First-principles data

According to RPA@r2SCAN, CrFBr2 [Immm] (remark: doubtful: it includes the strain energy of another functional's geometry) has an E_f of -1.68 eV atom⁻¹. At the DFT-r2SCAN level, TiAl5TaCr2 [Cm] shows a Cr-site bond length averaged over the 8 nearest neighbours of 2.613 Å. At the non-SCC DFTB+LJ (tight binding) level, h-BN [P63/mmc] (+0.5% uniaxial strain along [1-100]) (remark: doubtful) shows a hole effective mass m_h* harmonically averaged over directions of 0.943 m₀. According to r2SCAN+D3(BJ), C5H4N2O2 [P2_1/m] has a lowest zone-centre optic mode frequency (negative when imaginary) of 44.89 cm-1. According to DFT-r2SCAN, Rb2K2Zn2SiGe [Cm] (Cm order with 67% unlike pairs) has an E_f of -0.13 eV atom⁻¹. According to DFT-PBEsol, β-dichromium nitride (-2.4% uniaxial strain along [0001]) has a D(E) averaged from about 0.2 eV below to about 0.2 eV above E_F of 0.980 states/eV per atom, a strain energy per atom of 4.399 meV/atom and a longitudinal stress in uniaxial tension (+) or compression (−) of -6.478 GPa. According to PET-MAD-S 1.6+D3(BJ) (machine-learned potential), N (nitrogen) [P4_2/mnm] has a volume of 21.6 Å3/atom. At the LDA (VWN) level, MoCo4Ga3 [P4/mmm] shows a D(E) averaged from about 0.2 eV below to about 0.2 eV above E_F of 0.633 states/eV per atom. At the DFT-PBEsol level, Y2Si2O7 (yttrium disilicate) [Fd-3m] (-0.5% uniaxial strain along [110]) shows a volume of 10.0 Å3/atom. In the lab, unstrained Y2Si2O7 (C2/m) shows a volume of 12.91 Å³/atom (100 K, diffraction). According to BLYP, CdInSbS [R3m] has an E_f of -0.45 eV atom⁻¹. According to DFT-PBEsol, CdAu4As2 [R-3m] has a D(E) averaged from about 0.2 eV below to about 0.2 eV above E_F of 0.281 states/eV per atom. According to BEEF-vdW, Mn5Sn2Si [Cmmm] has a spin polarization near the Fermi level of -44.15 % and a highest spin magnetic moment among all atomic sites of 2.725 Bohr magnetons. At the HSE06+D3 level, CCl3F3Ge [C2/m] shows a computed band gap of 6.45 eV. At the HSE12s level, VSn3S7Se [P3m1] shows a highest spin magnetic moment among all atomic sites of 1.342 Bohr magnetons. According to HSEsol, Ti4Ta4TeSe3 [I4mm] has a computed band gap of 0.00 eV. At the DFT-r2SCAN level, Cu2GaTiS4 [I-4] (on the lattice of Cu2GaAlS4) shows an avg. NN distance r_NN of 2.281 Å and a Ti-site bond length averaged over the 4 nearest neighbours of 2.339 Å. According to MS2, fcc iridium (+1.5% biaxial strain in the (110) plane) has a volume of 14.3 Å3/atom. When unstrained Ir (Fm-3m) is measured, the volume is 14.15 Å³/atom (diffraction). At the DFT-PBEsol level, MoFeIrGe [F-43m] (remark: not the ground state) shows an elastic Debye temperature θ_D of 347.9 K. At the r2SCAN+rVV10 level, Ta3RhFe2Al3 [P-62m] (on the lattice of Hf3RhFe2Al3) shows a magnetic moment of 0.22 Bohr magnetons per atom. At the HSE06+D3(BJ) level, Hf2SnS4Te2 [P3m1] shows a D(E) averaged from about 0.2 eV below to about 0.2 eV above E_F of 0.123 states/eV per atom. According to DFT-r2SCAN, Y2Co5P2 [P4/mmm] has a volume of 13.9 Å3/atom. At the DFT-PBEsol level, LuFe2CoC [P4/mmm] (remark: doubtful: the cell is unstable against strain in DFT) shows a bulk modulus B of 210 GPa. At the PET-MAD-S 1.6 (machine-learned potential) level, MgGeP2 [I-42d] (at 6 GPa) shows a volume of 20.5 Å3/atom. At the vdW-DF-C09 level, Ti2AgAl3 [P6_3/mmc] shows a D(E) averaged from about 0.4 eV below to about 0.4 eV above E_F of 0.823 states/eV per atom, a spin polarization near the Fermi level of -8.98 % and a highest spin magnetic moment among all atomic sites of 0.388 Bohr magnetons. According to HISS, InGa6As7 [R3] (on the lattice of InGa6P7) has a computed lowest direct bandgap of 2.470 eV and a hole effective mass m_h* harmonically averaged over directions of 0.177 m₀. At the LDA (VWN) level, SrCaFeGeO6 [F-43m] (on the lattice of SrCaFeSnO6) shows a D(E) averaged from about 0.2 eV below to about 0.2 eV above E_F of 0.204 states/eV per atom, a spin polarization near the Fermi level of 69.84 % and a highest spin magnetic moment among all atomic sites of 3.126 Bohr magnetons. At the DFT-PBEsol level, In3BAl2Sb6 [Pmm2] shows a volume of 29.6 Å3/atom. According to DFT-PBEsol, InAl3P2SbAs [Cm] (-1% biaxial strain in the (100) plane) has a computed band gap of 0.90 eV. At the rVV10 level, S (sulfur) [R-3m] shows a volume of 22.3 Å3/atom. Experiment gives S (Fddd) a volume of 25.78 Å³/atom (diffraction). According to PET-OMat-S (machine-learned potential), ScHfTi2N4 [P2/m] has a lowest zone-centre optic mode frequency (negative when imaginary) of 150.0 cm-1. At the DFT-HSE06 level, Nb3Co2Cu [P4/mmm] shows an E_f of 0.24 eV atom⁻¹. According to N12, Sc2ZrCo3 [P4/mmm] (remark: doubtful) has a D(E) averaged from about 0.2 eV below to about 0.2 eV above E_F of 0.700 states/eV per atom and a spin polarization near the Fermi level of 9.99 %.